DFT results

| formula | space group | case | functional | remark | result | expt. |
|---|---|---|---|---|---|---|
| rock-salt LiH | - | - | GGA-PBE | without LO-TO splitting | ω_max(Γ) 588 cm^-1 | highest zone-centre phonon = 592 cm⁻¹ (zone-centre TO phonon) |
| CdZnSSe | P3m1 | biaxially strained by -1% in the (0001) plane | GGA-PBE | - | volume 24.5 Å3/atom | - |
| TiIrGe2 | Pmn21 | - | GGA-PBEsol | - | volume 15.8 Å3/atom | - |
| Zn2GaAl3O8 | Cm | +2.4% biaxial strain in the (100) plane, other dimensions held | SCAN | - | calculated lowest direct bandgap 2.647 eV | - |
| LiCl | P6₃mc | - | PBE+D3(BJ) | - | volume 19.9 Å3/atom | LiCl (Fm-3m): volume = 17.00 Å³/atom (diffraction) |
| ordered Ge₀.₇₅Si₀.₂₅ | R3m | biaxially strained by -0.75% in the (0001) plane | GGA-PBEsol | - | frequency of the lowest Γ-point optical mode (negative values denote imaginary frequencies) 65.56 cm^-1 | - |
| HfWSiGe | Pmmm | - | GGA-PBE | without LO-TO splitting | ω_max(Γ) 282 cm^-1 | - |
| ordered MoSe₀.₅Te₁.₅ | P3m1 | biaxially strained by -1.5% in the (0001) plane | CHGNet 0.3.0+D3(BJ) (machine-learned potential) | - | volume 22.7 Å3/atom | - |
| Ga₅AlN₆ | P3m1 | biaxially strained by -1.2% in the (101̄0) plane | GFN1-xTB (tight binding) | - | energy relative to the unstrained structure 2.325 meV atom⁻¹; average in-plane normal stress (+ tensile, − compressive) -2.451 GPa | - |
| Cu₂In₂SnSb | P4̄m2 | - | GGA-PBEsol | - | electronic density of states near the Fermi level (within about 0.2 eV) 0.331 states/eV per atom | - |
| ordered ZnS₀.₂₅Se₀.₇₅ | P1 | Cm ordered phase, 42% dissimilar pairs | MACE-MPA-0+D3(BJ) (machine-learned potential) | - | volume 22.0 Å3/atom | - |
| eitelite Na₂MgC₂O₆ | - | P = 2.5 GPa | HSE06+D3(BJ)-ATM | - | calculated band gap 6.51 eV | - |
| In3Ga | Fm-3m | - | MS2 | doubtful: it includes the strain energy of another functional's geometry | heat of formation 0.05 eV atom⁻¹ | - |
| Ba₃SrNb₂O₉ | P3̄m1 | uniaxial strain ε = +1% along [0001] | AM05 | - | calculated band gap 3.02 eV | - |
| Rb₂Pd₃Te₄ | Fddd | +3% strain along [100], no Poisson relaxation | GGA-PBE | - | hole eff. mass (directional harmonic avg.) 0.791 m_e; energy relative to the unstrained structure 2.765 meV atom⁻¹; uniaxial stress (tension positive) 0.900 GPa | - |
| InGa5P3As3 | P3m1 | at 4.5 GPa | LDA | - | me* 0.05 m_e | - |
| Cs₆AuCuO₂ | P6̄m2 | biaxially strained by -0.5% in the (0001) plane | MACE-MPA-0 (machine-learned potential) | - | energy relative to the unstrained structure 0.159 meV atom⁻¹; average in-plane normal stress (+ tensile, − compressive) -0.139 GPa | - |
| ScIn₂GaO₆ | R3 | biaxially strained by +3% in the (0001) plane | GGA-PBEsol | - | calculated band gap 1.90 eV | - |
| Y₂O₃ | P4̄2₁c | (110) biaxial strain, ε∥ = +2.4%, ε⊥ = 0 | HSE06@PBE | - | calculated lowest direct bandgap 4.888 eV | unstrained Y2O3 (cubic, Ia-3): band gap = 5.6 eV |
| Cu₂CoSn | Fm3̄m | - | GGA-PBEsol | - | electronic density of states near the Fermi level (within about 0.2 eV) 0.785 states/eV per atom; average electron speed at the Fermi level 3.882 10⁵ m/s; spin polarisation near the Fermi level -41.43 %; largest atomic spin magnetic moment 0.802 Bohr magnetons | - |
| Ti₂NbC₂N | I4mm | uniaxial strain ε = -4.5% along [100] | PET-OMAD-S (machine-learned potential) | - | energy relative to the unstrained structure 28.48 meV atom⁻¹; uniaxial stress (tension positive) -20.51 GPa | - |
| EuPd₂Ge₂ | P4/nmm | biaxially strained by -1.5% in the (110) plane | PET-OMat-S (machine-learned potential) | - | volume 19.6 Å3/atom | - |
| W₃ReS₈ | Pmm2 | - | r²SCAN+D3(BJ) | - | volume 17.9 Å3/atom | - |
| BeTeO4 | I-4 | - | LDA | - | me* 0.59 m_e | - |